Simulation summary

rhombohedral InAl<sub>4</sub>P<sub>2</sub>As<sub>3</sub> (R3m) / PBEsol / heat of formation: -0.40 eV per atom
MnFeNi (Pmmm), (110) surface, 8.0 Å film / MACE-MPA-0 (machine-learned potential) / specific surface energy: 2.13 J/m²
tetragonal HfZrGe<sub>2</sub>O<sub>8</sub> (I-4) / LDA / heat of formation: -2.97 eV per atom
CaMg<sub>2</sub>I<sub>6</sub>, neutral missing Mg atom in a sheet, 27-site supercell / PBE (remark: doubtful) / IP: 5.63 eV
tetragonal HfTiN<sub>2</sub> (P4/mmm), neutral missing N atom (next to 4 Hf and 2 Ti), 32-site supercell / PBEsol / N(E) within ~0.4 eV of E<sub>F</sub>: 0.413 states/eV per atom
monoclinic In<sub>2</sub>AlP<sub>2</sub>As (Cm) / PBE / average volume per atom: 25.4 Å³/atom
monoclinic In<sub>3</sub>GaAs<sub>2</sub>Sb<sub>2</sub> (Pm) / PBEsol / N(E) within ~0.4 eV of E<sub>F</sub>: 0.392 states/eV per atom
orthorhombic LaTaO<sub>4</sub>(010) surface, 7.5 Å slab / PBE / IP: 6.33 eV
monoclinic MnFe<sub>6</sub>(100) surface (C2/m), 8.7 Å slab / PBEsol / specific surface energy: 3.09 J/m²
monoclinic HfMoN<sub>2</sub>O<sub>2</sub> (C2/m) / r2SCAN+rVV10 (remark: doubtful: it includes the strain energy of another functional's geometry) / heat of formation: -1.85 eV per atom
KLaTi2O6 (Amm2) / SCAN / computed electronic band gap: 2.52 eV
tetragonal Ni<sub>2</sub>ZnGa(110) surface (P4/mmm), 4.0 Å slab / PBE / electron work function: 4.68 eV
Cd4SSe3 (Cm), (010) surface, 8.5 Å film / PBEsol / computed electronic band gap: 1.62 eV
tetragonal GeCS<sub>4</sub> (I-4), substitutional In on the Ge site, substituted fraction x = 1/5 / r2SCAN / total spin magnetic moment of the cell: 0.998 Bohr magnetons / largest atomic spin magnetic moment: 0.090 Bohr magnetons
hexagonal Ir<sub>2</sub>GaPb(11-20) surface (P-6m2), 3.9 Å slab / optB88-vdW / N(E) within ~0.2 eV of E<sub>F</sub>: 0.852 states/eV per atom
stishovite (SiO<sub>2</sub>) (P4<sub>2</sub>/mnm), (101) face, 4.5 Å slab / HSE06@PBE / computed min. direct gap: 7.151 eV; vs lab value: bulk SiO2 (P42/mnm): optical gap = 8.75 eV (single crystal, 290 K, optical absorption threshold)